PET-OMAD-S+D3(BJ) (machine-learned potential) gives Ga2InSe3 (C2/m, No. 12) a volume of 24.0 Å³/atom.
DFT (LDA) predicts that Mg2Ge3 (Pnnm, No. 58) has a DOS near E_F (about ±0.2 eV) of 0.336 states/eV per atom.
MACE-MPA-0 (machine-learned potential) gives Zn3NiGd2 (Pmm2, No. 25) a lowest zone-centre optic mode frequency (negative when imaginary) of 47.86 cm-1.
DFT-PBEsol predicts that In2NP (P3m1, No. 156) (P3m1 configuration, 38% heteroatomic pairs) has a total energy minus that of the P3m1 configuration in which 25% of pairs are unlike of 8.070 meV atom⁻¹.
HSE06+D3 predicts that C7H4BrNO (P2_1, No. 4) (under an applied pressure of 4 GPa) has a longest C bond length in the first coordination shell of 1.427 Å and a volume change of -18.50 %.
HISS predicts that Al2In4Y3 (C2/m, No. 12) has a volume of 23.5 Å³/atom.
DFT-r2SCAN gives AlPdSr (P-62m, No. 189) an E_form of -0.59 eV atom⁻¹.
DFT-PBEsol gives hexagonal La2O3 (P-3m1) (+3% shear strain between [1-100] and [0001]) (remark: doubtful) an effective mass of electrons of 1.35 m_e.
MS2 gives TlAlPAs (I41md) (on the lattice of InAlPAs) a DOS near E_F (about ±0.2 eV) of 0.290 states/eV per atom.
DFT-PBEsol predicts that Eu2STe (P4/mmm, No. 123) (+2% [100] uniaxial strain) has a magnetization M of 3.48 μ_B/atom.
rev-vdW-DF2 gives V4SeTe7 (P3m1, No. 156) (at the lattice parameters of Mo4SeTe7) a magnetization M of 0.29 μ_B/atom.
DFT-r2SCAN gives CO2 (Cc) a calculated lowest direct bandgap of 8.123 eV.
PET-MAD-S 1.6 (machine-learned potential) gives Nb8Ru (I4/mmm) a G_H of 40.20 GPa, a modulus of elasticity (Hill average) of 109.2 GPa, an elastic stiffness constant C11 of 194.1 GPa, an elastic stiffness constant C12 of 92.83 GPa, an elastic stiffness constant C13 of 95.11 GPa and an elastic stiffness constant C33 of 206.4 GPa.
DFT-r2SCAN predicts that KSbSe2 (P4/mbm) has an E_form of -0.55 eV atom⁻¹.
TASK gives rocksalt aluminium nitride (-0.75% [001] uniaxial strain) an effective mass of electrons of 0.33 m_e.
DFT-PBEsol gives Tl3AsS3 (R3m) (+1.6% biaxial strain in the (0001) plane) (remark: doubtful) an average electronic part of the relative permittivity of 11.03 and a long-wavelength index of refraction (isotropic average) of 3.321.
Experiment gives unstrained Ag3PO4 (P-43n) a volume of 13.68 Å³/atom (diffraction). MACE-MPA-0+D3(BJ) (machine-learned potential) predicts that Ag3PO4 (P-43n) (+0.75% biaxial strain in the (001) plane) has a volume of 14.0 Å³/atom.
vdW-DF2 gives Bi2MnAlO6 (P4/mmm) a calculated band-gap energy of 0.00 eV.
DFT-r2SCAN gives In2Al3As3Bi2 (Imm2, No. 44) (at the lattice parameters of In2Al3As3Sb2) a calculated band-gap energy of 0.21 eV.
HISS gives NiRuAuSi3 (Pm, No. 6) a DOS near E_F (about ±0.4 eV) of 0.233 states/eV per atom.
PET-MAD-S 1.6 (machine-learned potential) gives NiCo2S4 (Fd-3m) (-3% biaxial strain in the (001) plane, other dimensions held) a strain energy of 26.39 meV atom⁻¹ and a ⟨σ_∥⟩ (tension positive) of -10.60 GPa.
DFT-r2SCAN gives Ni5MgAs (P4/mmm) an E_form of -0.15 eV atom⁻¹.
DFT (LDA) gives GaNiAgSc (P-3m1, No. 164) a calculated band-gap energy of 0.00 eV.
MACE-MPA-0 (machine-learned potential) predicts that AlMo2Nb3 (P4/mmm, No. 123) has a lowest zone-centre optic mode frequency (negative when imaginary) of 80.64 cm-1.